Formula & Space group & Case & Method & Remark & Result & measured \\
\hline
titanium tantalum carbide TiTaC$_{2}$ & R$\bar{3}$m & (0001) in-plane biaxial strain of -3% & PET-OMat-S (machine-learned potential) & - & energy relative to the unstrained cell 34.40 meV/atom; mean in-plane stress, positive in tension -17.86 GPa & - \\
InB$_{5}$As$_{2}$Sb$_{4}$ & P3m1 & - & DFT-LDA & doubtful: it includes the strain energy of another functional's geometry & formation energy 0.33 eV/atom & - \\
ZrHf3Si4 & Pm & at 2 GPa & GGA-PBE & - & density of states within about 0.2 eV of the Fermi level 0.225 states/eV per atom & - \\
chromium molybdenum nitride CrMo$_{5}$N$_{6}$ & P$\bar{3}$m1 & - & PET-OMat-S (machine-learned potential) & without LO-TO splitting & highest zone-center phonon 560 cm-1 & - \\
Fe-Co compound Fe$_{3}$Co$_{5}$ & Pmm2 & - & TPSS & - & magnetic moment 2.00 μB/atom & - \\
Ir-Co-Al compound Ir$_{2}$CoAl & P3m1 & - & GGA-PBE & - & density of states within about 0.2 eV of the Fermi level 1.111 states/eV per atom; mean Fermi velocity 2.709 10⁵ m/s; spin polarisation near the Fermi level -7.64 %; largest spin moment on one atom 1.079 μB & - \\
cesium zinc chloride Cs$_{3}$ZnCl$_{5}$ & I4/mcm & +1.5% uniaxial deformation along [110] & MACE-MPA-0+D3(BJ) (machine-learned potential) & - & volume 34.8 Å³/atom & unstrained Cs3ZnCl5 (I4/mcm): volume = 34.39 Å³/atom (292 K, diffraction) \\
moissanite-6H (silicon carbide) & - & (0001) in-plane biaxial strain of -2% & MACE-MPA-0 (machine-learned potential) & - & volume 10.2 Å³/atom & unstrained SiC (6-layer polytype, P63mc): volume = 10.36 Å³/atom (diffraction) \\
Pt-Co-Ni-Al compound PtCoNiAl & P4mm & in the unit cell of TiCoNiAl & PW91 & - & density of states within about 0.2 eV of the Fermi level 1.060 states/eV per atom; mean Fermi velocity 1.927 10⁵ m/s; spin polarisation near the Fermi level -52.13 %; largest spin moment on one atom 1.332 μB & - \\
In3Al2As2Sb3 & Imm2 & - & GGA-PBE & - & lattice constant a 4.437 Å; lattice constant b 4.458 Å; lattice constant c 31.44 Å; density 4.879 g/cm³; mean distance to the nearest neighbour 2.686 Å; shortest distance from As to its first shell of neighbours 2.567 Å & - \\
Rb3B2V3O12 & P31m & - & PBE+U & - & volume 16.0 Å³/atom & - \\
Fe-Pt-Ni compound Fe$_{4}$PtNi$_{3}$ & C2/m & (001) in-plane biaxial strain of +2% & GGA-PBEsol & - & volume 11.8 Å³/atom & - \\
Ga4NP3 & P-4m2 & +6.75% shear strain between [100] and [001] & PBE0@PBE & - & calculated band gap 1.79 eV & - \\
Hf2SnGeO8 & P2 & - & PET-OMat-S (machine-learned potential) & without LO-TO splitting & highest zone-center phonon 792 cm-1 & - \\
ordered Hf$_{0.5}$Ti$_{0.5}$VO$_{4}$ & Imm2 & (001) in-plane biaxial strain of +1.6% & DFT-LDA & - & longest distance from V to its first shell of neighbours 2.001 Å; strain normal to the (001) plane -1.130 % & - \\
TaSn2S6 & P-3m1 & - & rev-vdW-DF2 & - & formation energy -0.69 eV/atom & - \\
AuSbS$_{2}$ & P4mm & +1.2% uniaxial deformation along [110] & PBE+D3(BJ) & - & density of states within about 0.2 eV of the Fermi level 0.230 states/eV per atom; mean Fermi velocity 10.48 10⁵ m/s; energy relative to the unstrained cell 1.233 meV/atom; uniaxial stress, positive in tension 1.540 GPa & - \\
strontium titanium hafnium oxide SrTi$_{2}$HfO$_{6}$ & R32 & - & HSE & - & magnetic moment 0.20 μB/atom & - \\
ZrSi2 & I4/mmm & - & r²SCAN & - & density of states within about 0.2 eV of the Fermi level 0.711 states/eV per atom; mean Fermi velocity 5.143 10⁵ m/s & - \\
rock-salt InN & Fm-3m & - & PBE+D3(BJ) & - & energy relative to the wurtzite structure 158.1 meV/atom & - \\
Pt$_{3}$IrGeSi$_{3}$ & Pm & - & revPBE & doubtful: it includes the strain energy of another functional's geometry & formation energy -0.58 eV/atom & - \\
ordered Hf$_{0.25}$Zr$_{0.75}$N & C2/m & +1.2% uniaxial deformation along [100] & GGA-PBEsol & - & calculated band gap 0.00 eV & - \\
Au-Sn compound Au$_{5}$Sn & R32 & (0001) in-plane biaxial strain of -1.5% & GGA-PBEsol & doubtful: the k-mesh, or the interpolation on it, may be too coarse & volume 17.8 Å³/atom & unstrained Au5Sn (R32): volume = 17.88 Å³/atom (diffraction) \\
Fe-Pt-Ni compound FePt$_{2}$Ni & P4/mmm & (110) in-plane biaxial strain of +1% & GGA-PBEsol & - & spin polarisation near the Fermi level -52.41 %; largest spin moment on one atom 3.210 μB; energy relative to the unstrained cell 3.177 meV/atom; mean in-plane stress, positive in tension 4.503 GPa & - \\